{"formula": "Ge5Si3", "sg": "Cm", "xc": "SG4", "volume per atom [Å^3/atom]": 21.4}
{"formula": "Sr2NiGe", "sg": "R3m", "xc": "r²SCAN", "basal-plane ρλ [10⁻¹⁶ Ω m²]": 16.64, "c-axis resistivity scaling figure of merit (ρ0λ) [10⁻¹⁶ Ω m²]": 89.94}
{"formula": "Ga2 Ge1 Rh2", "sg": "P-3m1, #164", "xc": "r²SCAN", "density of states within about 0.2 eV of the Fermi energy [states/eV per atom]": 0.463}
{"formula": "Ag1 In2 Sn1", "sg": "P4mm, #99", "xc": "PET-OMat-S (machine-learned potential)", "G_VRH [GPa]": 5.32, "Young's modulus E in the Hill approximation [GPa]": 15.34, "c11 [GPa]": 62.50, "c12 [GPa]": 27.51, "c13 [GPa]": 39.46, "c33 [GPa]": 53.57}
{"formula": "Ca2BrCl7", "sg": "P1", "xc": "PET-MAD-S 1.6 (machine-learned potential)", "E_f [eV atom⁻¹]": -1.63}
{"formula": "Be2 S5 Se1 Zn4", "sg": "P3m1, #156", "xc": "r²SCAN", "orientationally averaged effective hole mass (harmonic average) [m₀]": 0.451}
{"formula": "Ba2 Sb1", "sg": "I4/mmm, #139", "case": "-0.5% [110] uniaxial strain", "measured": "unstrained Ba2 Sb1 (La2Sb type, I4/mmm): a = 5.22, c = 18.46 Å (X-ray diffraction), density = 5.23 g/cm³ (X-ray diffraction)", "xc": "r²SCAN", "cell length a [angstrom]": 5.233, "lattice parameter c [angstrom]": 19.04, "volumetric mass density [g/cc]": 5.049, "average nearest-neighbor distance [angstrom]": 3.578, "minimum first-shell distance around Ba [angstrom]": 3.541, "longest Ba–neighbour distance in the first coordination sphere [angstrom]": 3.814}
{"formula": "H1 I2 Nd1", "sg": "P63/mmc, #194", "case": "keeping the LaHI2 lattice", "xc": "r2SCAN+D3(BJ)", "largest on-site spin moment [Bohr magnetons]": 2.713}
{"formula": "Bi4 O4 S1 Te1", "sg": "Cmmm, #65", "xc": "r²SCAN", "cell length a [angstrom]": 5.544, "b-axis lattice constant [angstrom]": 12.46, "lattice parameter c [angstrom]": 5.545, "volumetric mass density [g/cc]": 9.189, "average nearest-neighbor distance [angstrom]": 2.526}
{"formula": "Ca3 Ge1 O8 Sr3", "sg": "C2/m, #12", "xc": "vdW-DF3-opt2", "E_mix (ref. Ca6GeO8 and Sr6GeO8, both Fm-3m) [meV/atom]": 31.54}
{"formula": "Ca1 O2 Sr1", "sg": "R-3m, #166", "xc": "PET-OMAD-S (machine-learned potential)", "volume per atom [Å^3/atom]": 15.1}
{"formula": "As1 Cl1 Se1", "sg": "P3m1, #156", "xc": "PBEsol+D3+SOC", "orientationally averaged effective hole mass (harmonic average) [m₀]": 0.629}
{"formula": "BaSe3", "sg": "P-421m", "case": "+2.4% uniaxial strain along [100]", "measured": "unstrained BaSe3 (P-421m): smallest direct gap = 1.7 eV (powder, optical absorption edge)", "xc": "LDA", "calculated smallest direct gap [eV]": 0.832}
{"formula": "As1 Hg3 In3 P2 Se3", "sg": "Cm, #8", "xc": "r2SCAN+rVV10", "remark": "doubtful: it includes the strain energy of another functional's geometry", "E_f [eV atom⁻¹]": -0.30}
{"formula": "Fe2 Si1", "sg": "P-3m1, #164", "case": "-0.5% (0001) biaxial strain", "xc": "PBEsol+SOC", "density of states within about 0.2 eV of the Fermi energy [states/eV per atom]": 0.584, "largest on-site spin moment [Bohr magnetons]": 2.510, "largest orbital moment magnitude on any atom [Bohr magnetons]": 0.044}
{"formula": "P2 Pt1", "sg": "C2/c, #15", "xc": "PBEsol", "E_f [eV atom⁻¹]": -0.63}
{"formula": "Co6 Pd1 Rh3", "sg": "Amm2, #38", "xc": "PBEsol", "density of states within about 0.4 eV of the Fermi energy [states/eV per atom]": 1.327, "degree of spin polarisation around EF [%]": -25.86, "G_VRH [GPa]": 117.7, "Young's modulus E in the Hill approximation [GPa]": 303.6, "largest normal-mode wavenumber at the simulation cell's Brillouin-zone center [cm-1]": 265.9, "largest on-site spin moment [Bohr magnetons]": 1.768}
{"formula": "Co1 Fe2 Ga2 Rh3", "sg": "Fmmm, #69", "xc": "HSE06", "net magnetic moment μ [μ_B/atom]": 1.25}
{"formula": "Ga2TaAsO8", "sg": "Cmmm", "xc": "SevenNet-l3i5 (machine-learned potential)", "remark": "without LO-TO splitting", "highest Γ-point phonon frequency [cm-1]": 814}
{"formula": "Al2 Ga1 N1 P2", "sg": "Imm2, #44", "xc": "PET-OMAD-S+D3(BJ) (machine-learned potential)", "bulk modulus B0 [GPa]": 110}
{"formula": "Au1 Cu4 Zr1", "sg": "F-43m, #216", "xc": "HSE06", "remark": "without LO-TO splitting", "highest Γ-point phonon frequency [cm-1]": 318}
{"formula": "Ag1 In1 Se1 Te1", "sg": "P1, #1", "xc": "LDA", "volume per atom [Å^3/atom]": 23.5}
{"formula": "Ba1 Mg2 Zn1", "sg": "R3m, #160", "xc": "r²SCAN", "density of states within about 0.2 eV of the Fermi energy [states/eV per atom]": 0.760, "average electron speed at the Fermi level [10⁵ m/s]": 4.000, "direction-averaged Drude plasma frequency [eV]": 3.768, "basal-plane Drude plasma energy ħω_p [eV]": 4.247, "bare c-axis plasma frequency ωp,c [eV]": 2.555, "orientation-averaged ρλ product [10⁻¹⁶ Ω m²]": 18.88}
{"formula": "ZrTiCo2Cu2In2", "sg": "P-4m2", "xc": "r²SCAN", "volumetric mass density [g/cc]": 8.512, "average nearest-neighbor distance [angstrom]": 2.661, "cell length a [angstrom]": 4.378, "lattice parameter c [angstrom]": 6.247, "⟨d⟩ from the Co site to its 14 NNs [angstrom]": 2.868}
{"formula": "Co1 In2 O8 Rh1", "sg": "P-1, #2", "xc": "HISS", "largest on-site spin moment [Bohr magnetons]": 0.999, "E_mix (ref. RhInO4 and CoInO4, both P21/c) [meV/atom]": -20.33}
{"formula": "C1 Li1 Y1", "sg": "F-43m, #216", "xc": "r²SCAN", "mean phonon thermal conductivity κph at a temperature of 300 K [W/(m·K)]": 32.40, "mean phonon thermal conductivity κph at 300 K, excluding phonon-isotope scattering [W/(m·K)]": 32.90}
{"formula": "Al4 Ga1 P5", "sg": "I-4m2, #119", "xc": "LDA", "orientationally averaged effective hole mass (harmonic average) [m₀]": 0.316}
{"formula": "Ti2GaGe3", "sg": "Amm2", "case": "+0.8% biaxial strain in the (001) plane", "xc": "HSE06", "volume per atom [Å^3/atom]": 15.9}
{"formula": "zinc blende ZnO", "case": "-2.4% [001] uniaxial strain", "xc": "rSCAN", "energy difference ΔE with respect to the unstrained lattice [meV/atom]": 1.337, "σ (uniaxial, tension positive) [GPa]": -1.330}
{"formula": "CoSb2-type IrN2", "case": "+1.5% [100] uniaxial strain", "xc": "HSE06", "minimum optical phonon frequency ω_min at the Γ point (imaginary modes negative) [cm-1]": 181.2}
{"formula": "Ti4TaV3Mn2", "sg": "Amm2", "xc": "MACE-MPA-0 (machine-learned potential)", "E_f [eV atom⁻¹]": -0.09}
{"formula": "Pt2 S2 Se4 Sn1", "sg": "Cm, #8", "xc": "rVV10", "remark": "without LO-TO splitting", "highest Γ-point phonon frequency [cm-1]": 277}